Calculations on cesium potassium tin iodide (CsKSn$_{2}$I$_{6}$) (space group P4/mmm, tetragonal) with GGA-PBEsol (remark: doubtful: the gap is so narrow that the bands may be crossed or inverted) yield a calculated direct gap E$_{g}$,dir of 0.129 eV.
Calculations on lanthanum bismuth oxide (LaBi$_{3}$O$_{8}$) (space group Cm, monoclinic) (+4.5% (100) biaxial strain) with HSE06@PBE yield a calculated direct gap E$_{g}$,dir of 2.069 eV.
With GLLB-SC, we obtain for a sheet of CdI2 (-2% biaxial strain in its plane) a calculated direct gap E$_{g}$,dir of 3.979 eV.
Calculations on BaB$_{2}$S$_{4}$ (space group Cc, monoclinic) (+2.4% (100) biaxial strain) with r²SCAN yield a calculated direct gap E$_{g}$,dir of 3.127 eV.
Calculations on indium gallium aluminum arsenide (In$_{3}$Ga$_{4}$AlAs$_{8}$) (space group Pm, monoclinic) (lattice fixed to that of In$_{3}$Ga$_{4}$AlP$_{8}$) with HSE06+D3(BJ)-ATM yield a calculated direct gap E$_{g}$,dir of 1.445 eV.
Calculations on GaAlO3 (space group R-3) with HSE yield a calculated direct gap E$_{g}$,dir of 6.075 eV. In experiments on GaAlO3 (alloy, R-3c), the band gap is 6.45 eV (film, XPS energy-loss onset).
With AM05, we obtain for lanthanum yttrium scandium oxide (LaYSc$_{2}$O$_{6}$) (space group P-3m1, trigonal) a calculated direct gap E$_{g}$,dir of 3.337 eV.
With HSE, we obtain for indium gallium arsenide (In$_{2}$GaAs$_{3}$) (space group P3m1, trigonal) (lattice fixed to that of In$_{2}$GaP$_{3}$) a calculated direct gap E$_{g}$,dir of 1.018 eV.
With HSE06@PBE, we obtain for lithium niobium sulfide (LiNbS$_{3}$) (space group R-3, rhombohedral) a calculated direct gap E$_{g}$,dir of 2.119 eV.
Calculations on SnFCl (space group P4/nmm, tetragonal) with PW91 yield a calculated direct gap E$_{g}$,dir of 2.858 eV.
With GFN1-xTB (tight binding), we obtain for a nanosheet of Mo$_{2}$SSe$_{3}$ a calculated direct gap E$_{g}$,dir of 1.342 eV.
Calculations on CdZn$_{2}$SeTe$_{2}$ (space group Cm, monoclinic) with vdW-DF2 yield a calculated direct gap E$_{g}$,dir of 0.592 eV.
With GW (G₀W₀@PBE), we obtain for cubic SrTiO$_{3}$ (ε = +3% along [001], all other strain components zero) a calculated direct gap E$_{g}$,dir of 3.479 eV. Experiment gives unstrained SrTiO3 (perovskite, Pm-3m) a smallest direct gap of 3.75 eV (ellipsometry).
With HSE06@PBE, we obtain for Ba6GeN2Te (space group P-6m2) (+1% biaxial strain in the (0001) plane, other dimensions held) a calculated direct gap E$_{g}$,dir of 0.762 eV.
Calculations on chalcopyrite CuGaTe$_{2}$ (-1.6% (001) biaxial strain) with PBE0 yield a calculated direct gap E$_{g}$,dir of 1.745 eV. Experimentally, unstrained CuGaTe2 (chalcopyrite, I-42d) has a band gap of 1.23 eV.
Calculations on silver bismuth sulfide (Ag$_{3}$BiS$_{3}$) (space group R3c, rhombohedral) with HSE06@PBE yield a calculated direct gap E$_{g}$,dir of 2.221 eV.
With GGA-PBE, we obtain for Ge$_{2}$SSe (space group P2$_{1}$/m, monoclinic) (uniaxial [100] strain of -2.4%) a calculated direct gap E$_{g}$,dir of 1.020 eV. Experiment gives unstrained Ge2SSe (alloy, Pnma) a smallest direct gap of 1.38 eV (polarised absorption and photoreflectance).
Calculations on scandium copper indium oxide (ScCu$_{2}$InO$_{4}$) (space group P-3m1, trigonal) with GW (G₀W₀@PBE) yield a calculated direct gap E$_{g}$,dir of 2.234 eV.
Calculations on Ba3HfTi2O9 (space group Pmm2) (+1.6% uniaxial strain along [010], other dimensions held) with GGA-PBEsol yield a calculated direct gap E$_{g}$,dir of 2.439 eV.
With PBE+D3(BJ), we obtain for MgSn5O6 (space group P4mm) (+1.6% biaxial strain in the (001) plane) a calculated direct gap E$_{g}$,dir of 1.563 eV.
With optB88-vdW, we obtain for ZrTiS4 (space group P-3m1) (+5.4% shear strain between [0001] and [1-100]) a calculated direct gap E$_{g}$,dir of 0.348 eV.
With HSE, we obtain for Au2P3 (space group C2/m) (+3% uniaxial strain along [001]) (remark: doubtful: the gap is so narrow that the bands may be crossed or inverted) a calculated direct gap E$_{g}$,dir of 0.574 eV.
Calculations on PbMg3S4 (space group R3m) (at 3 GPa) with BLYP yield a calculated direct gap E$_{g}$,dir of 1.729 eV.
With DFT-LDA, we obtain for magnesium zinc oxide (Mg$_{2}$ZnO$_{3}$) (space group I4/mmm, tetragonal) (+4.5% shear, axes [001] and [110]) a calculated direct gap E$_{g}$,dir of 3.260 eV.